Simulation summary

1. Ca5Pb3 in P63/mcm, In substituting for Pb, 1 in 12: LDA density of states within about 0.4 eV of the Fermi energy 0.657 states/eV per atom
2. MgHg<sub>2</sub>Te<sub>3</sub> in #44, (100) surface plane, film thickness 9.2 Å: r2SCAN electron affinity (EA) 3.99 eV
3. Mn<sub>2</sub>CoSb in #216: PBEsol+SOC magnetic moment 1.00 μ_B/atom; vs lab value: saturation moment per atom = 0.98 μB (polycrystal, 5 K, SQUID)
4. InBiSe<sub>2</sub> in #160, Bi<sub>i</sub><sup>0</sup> defect, cell size N<sub>atoms</sub> = 28: r2SCAN maximum atomic displacement in the host lattice 2.236 Å
5. Ga<sub>3</sub>Bi in #194, (10-10) surface plane, film thickness 17.1 Å: PBEsol+D3(BJ) (remark: doubtful) density of states within about 0.2 eV of the Fermi energy 0.360 states/eV per atom
6. CoPtNi2 in I-4m2, neutral N interstitial, 32-atom cell: PBEsol (remark: doubtful) net spin magnetic moment per cell 24.41 μB
7. Li2MnTeO6 in C2: OFR2 (remark: doubtful) conduction-band effective mass 1.13 m₀
8. monoclinic V<sub>6</sub>C<sub>5</sub> in #12, N<sub>i</sub><sup>0</sup> defect, V-rich environment, 33 atoms per supercell: LDA (remark: doubtful: it includes the strain energy of another functional's geometry) E<sub>form</sub> -1.43 eV
9. YCuS2 in P212121: HSE06 computed energy gap 2.11 eV
10. WMoSe<sub>2</sub>Te<sub>2</sub> in #8, free-standing 2D crystal, 2-layer slab: optB88-vdW valence band maximum below the vacuum level 4.97 eV
11. half-Heusler MgNiSb in F-43m, Cd substituting for Mg, 6.25% Cd: PBEsol density of states within about 0.4 eV of the Fermi energy 0.481 states/eV per atom
12. Ga6AlAs7 in R3: r2SCAN length of lattice vector a 10.61 Å, unit cell dimension c 9.818 Å
13. Pt<sub>4</sub>Ag, film, in (101) orientation,, ~10 Å slab cut parallel to {531} of the cubic parent structure, with Rh occupying the outermost Pt sites: r2SCAN density of states within about 0.2 eV of the Fermi energy 1.061 states/eV per atom, degree of spin polarisation around E<sub>F</sub> -7.03 %
14. PdSeO3, H substituting for O (3-fold site) in a sheet, 1 in 18: HSE03 (remark: doubtful) electron affinity (EA) 4.60 eV
15. stannite Cu<sub>2</sub>CdSnSe<sub>4</sub>: r2SCAN length of lattice vector a 5.856 Å, unit cell dimension c 11.46 Å; vs lab value: a = 5.834 Å (tetragonal)
16. delafossite LaCuO2 in R-3m, V substituting for Cu, 1 in 8: r2SCAN energy of substitution 0.04 eV
17. TlGeF2Br in P21/m: rVV10 E<sub>f</sub> -1.72 eV per atom
18. V<sub>2</sub>MoO<sub>6</sub> in #136, (101) surface plane, film thickness 8.1 Å: vdW-DF-cx valence band maximum below the vacuum level 5.66 eV
19. WSSe in #6: PET-OMAD-S+D3(BJ) (machine-learned potential) V/N 17.7 A^3/atom
20. CdSnZnO<sub>3</sub> in #11, Zn<sub>Cd</sub><sup>0</sup> defect, 24-atom host supercell, chemical potentials taken from the elemental phases: r2SCAN+D3(BJ)-ATM E<sub>form</sub> 0.11 eV
21. C54 TiSi<sub>2</sub> in #70, Ag<sub>Si</sub> defect, on 1 of 24 sublattice sites: r2SCAN density of states within about 0.4 eV of the Fermi energy 0.410 states/eV per atom
22. RbLiSnBr3Cl3 in P1: AM05 E<sub>f</sub> -1.34 eV per atom
23. Ca<sub>8</sub>As<sub>5</sub>S in #82, Sb<sub>As</sub> defect (site 2 of 2), on 1 of 10 sublattice sites: PBEsol+D3(BJ) (remark: doubtful: it includes the strain energy of another functional's geometry) energy of substitution 0.59 eV
24. Ga<sub>8</sub>Al<sub>3</sub> in #12, Ga<sub>i</sub><sup>0</sup> defect, Ga-rich environment, 44 atoms per supercell: HSE06 (remark: doubtful: it includes the strain energy of another functional's geometry) E<sub>form</sub> 1.12 eV
25. LaSbP<sub>2</sub> in #8: r2SCAN minimum nearest-neighbour distance 2.464 Å
26. NaLiPb<sub>2</sub>S<sub>3</sub> in #8: WC V/N 25.7 A^3/atom
27. monoclinic Ga<sub>2</sub>O<sub>3</sub>, Ni<sub>Ga</sub> defect (6-fold site), with 12.5% nickel: HSE06 computed energy gap between occupied and unoccupied states 2.097 eV, net spin magnetic moment per cell 1 μB, maximum spin magnetic moment on a single atom 0.896 μB
28. BaPt<sub>3</sub> in #12, V<sub>Pt</sub><sup>0</sup> defect (site 2 of 3), Pt-rich environment, 36 atoms per supercell: r2SCAN E<sub>form</sub> 0.52 eV
29. KCuSe in #194, P<sub>Se</sub> defect, on 1 of 8 sublattice sites: r2SCAN+D4 (remark: doubtful) net spin magnetic moment per cell 0.397 μB, maximum spin magnetic moment on a single atom 0.036 μB
30. VO<sub>2</sub>(R), Mo<sub>V</sub> defect, on 1 of 8 sublattice sites: r2SCAN+rVV10 energy of substitution 1.43 eV
31. Y2I3 in C2/m: HSEsol computed largest eigenvalue gap in the neighborhood of the Fermi level 0.914 eV, computed energy gap between occupied and unoccupied states 0.914 eV
32. SrHfO<sub>3</sub> in #63, Re<sub>Sr</sub> defect (8-fold site), on 1 of 8 sublattice sites: r2SCAN (remark: doubtful: the cell's symmetry or starting geometry may have kept it from a lower structure) energy of substitution 9.40 eV